{"formula": "rock-salt calcium monoselenide", "sg": "Fm-3m", "case": "[001] axis strained uniaxially by +2.25%", "xc": "optB88-vdW", "V/N [A^3/atom]": 26}
{"formula": "Sc2AlN3", "sg": "P-3m1", "case": "+3% biaxial strain in the (10-10) plane", "xc": "PET-OMat-S (machine-learned potential)", "V/N [A^3/atom]": 11}
{"formula": "δ-titanium(III) nitride", "case": "[110] axis strained uniaxially by -2.4%", "xc": "r2SCAN", "V/N [A^3/atom]": 9, "experimental value": "unstrained TiN (Fm-3m): volume 9.51 Å³/atom (diffraction)"}
{"formula": "GaCaSiH", "sg": "P3m1", "xc": "PBEsol+D3", "V/N [A^3/atom]": 16, "experimental value": "volume 17.26 Å³/atom (diffraction)"}
{"formula": "3C-carborundum", "case": "+1% equibiaxial strain in (110)", "xc": "PBEsol", "V/N [A^3/atom]": 11, "experimental value": "unstrained SiC (F-43m): volume 10.35 Å³/atom (diffraction)"}
{"formula": "wurtzite boron monophosphide", "case": "+1.6% equibiaxial strain in (11-20)", "xc": "GFN1-xTB (tight binding)", "V/N [A^3/atom]": 12, "experimental value": "unstrained BP (F-43m): volume 11.68 Å³/atom (diffraction)"}
{"formula": "diamond cubic elemental tin", "case": "-0.8% equibiaxial strain in (110)", "xc": "PET-OMat-S (machine-learned potential)", "V/N [A^3/atom]": 36, "experimental value": "unstrained Sn (Fd-3m): volume 34.19 Å³/atom (diffraction)"}
{"formula": "B1 strontium monotelluride", "xc": "PBE", "V/N [A^3/atom]": 38}
{"formula": "AuGa2", "sg": "Fm-3m", "xc": "r2SCAN", "V/N [A^3/atom]": 19, "experimental value": "volume 18.57 Å³/atom (diffraction)"}
{"formula": "hcp rhenium", "sg": "P6_3/mmc", "case": "-1.2% equibiaxial strain in (0001)", "xc": "PET-MAD-S 1.6 (machine-learned potential)", "V/N [A^3/atom]": 14, "experimental value": "unstrained Re (P63/mmc): volume 14.71 Å³/atom (diffraction)"}
{"formula": "dicobalt phosphide (Co2P)", "sg": "Fm-3m", "xc": "PBEsol", "V/N [A^3/atom]": 11, "experimental value": "Co2P (Pnma): volume 10.92 Å³/atom (diffraction)"}
{"formula": "zinc-blende SiGe", "sg": "F-43m", "xc": "PBE", "V/N [A^3/atom]": 22}
{"formula": "GaLiSi", "sg": "F-43m", "xc": "r2SCAN", "V/N [A^3/atom]": 17, "experimental value": "volume 18.83 Å³/atom (diffraction)"}
{"formula": "NaCl-type lithium iodide", "xc": "MACE-MPA-0 (machine-learned potential)", "V/N [A^3/atom]": 28, "experimental value": "volume 27.00 Å³/atom (diffraction)"}
{"formula": "PtMo2W", "sg": "P4/mmm", "xc": "EAM (force field)", "V/N [A^3/atom]": 17}
{"formula": "VCsBr3", "sg": "P6_3/mmc", "xc": "PBEsol", "V/N [A^3/atom]": 31, "experimental value": "volume 31.36 Å³/atom (diffraction)"}
{"formula": "zinc-blende CdTe", "sg": "F-43m", "xc": "PET-MAD-S 1.6+D3(BJ) (machine-learned potential)", "V/N [A^3/atom]": 35, "experimental value": "volume 34.01 Å³/atom (diffraction)"}
{"formula": "Nb2TiCN2", "sg": "I4/mmm", "xc": "PET-MAD-S 1.6 (machine-learned potential)", "V/N [A^3/atom]": 11}
{"formula": "wurtzite indium mononitride", "sg": "P6_3mc", "case": "at 10 GPa", "xc": "MACE-MPA-0 (machine-learned potential)", "V/N [A^3/atom]": 15, "experimental value": "InN (P63mc) at ambient pressure: volume 15.39 Å³/atom (diffraction)"}
{"formula": "zinc-blende cadmium(II) selenide", "sg": "F-43m", "xc": "MACE-MPA-0 (machine-learned potential)", "V/N [A^3/atom]": 30, "experimental value": "CdSe (P63mc): volume 28.05 Å³/atom (diffraction)"}
{"formula": "B3 zinc monoxide", "case": "-1% equibiaxial strain in (001)", "xc": "WC", "V/N [A^3/atom]": 12, "experimental value": "unstrained ZnO (P63mc): volume 11.80 Å³/atom (diffraction)"}
{"formula": "B2AsBi", "sg": "P-4m2", "xc": "PET-MAD-S 1.6 (machine-learned potential)", "V/N [A^3/atom]": 17}
{"formula": "L12 Pd3Sc", "sg": "Pm-3m", "xc": "r2SCAN", "V/N [A^3/atom]": 16, "experimental value": "volume 15.79 Å³/atom (diffraction)"}
{"formula": "fcc palladium", "xc": "PBE", "V/N [A^3/atom]": 15, "experimental value": "volume 14.71 Å³/atom (diffraction)"}